Simulation summary

According to DFT (PBEsol), a nanosheet of ordered GeS0.5Se0.5 (-1.2% in-plane biaxial strain) has an EA of 3.4 eV.
According to revTPSS, HgP4 (P21/c, #14) has a theoretical min. direct gap of 0.773 eV.
As measured, unstrained ZnS (F-43m) has a volume of 19.09 Å³/atom (diffraction). According to PET-MAD-S 1.6 (machine-learned potential), zinc-blende ZnS (-2% [111] uniaxial strain) has a volume per atom of 19 Å³ per atom.
According to DFT (PBE), ScCu2InO4 (P-3m1, #164) has a lowest q = 0 optical phonon frequency ν_opt (minus sign if imaginary) of 43.78 cm^-1.